According to PBE+D3(BJ), trigonal Se2 V1 (space group P-3m1, No. 164) (remark: not the ground state) has an atomic volume of 19 Å^3/atom.
At the DFT (r2SCAN) level, hexagonal Ag1 As1 Ba1 (space group P6_3/mmc, No. 194) shows an atomic volume of 28 Å^3/atom. When it is measured, the volume is 27.32 Å³/atom (diffraction).
At the DFT (r2SCAN) level, zinc-blende GaN (space group F-43m) shows an atomic volume of 11 Å^3/atom. In experiments on GaN (P63mc), the volume is 11.52 Å³/atom (diffraction).
According to DFT (PBE), rhombohedral Al1 As1 Ga1 P1 (space group R3m, No. 160) has an atomic volume of 22 Å^3/atom.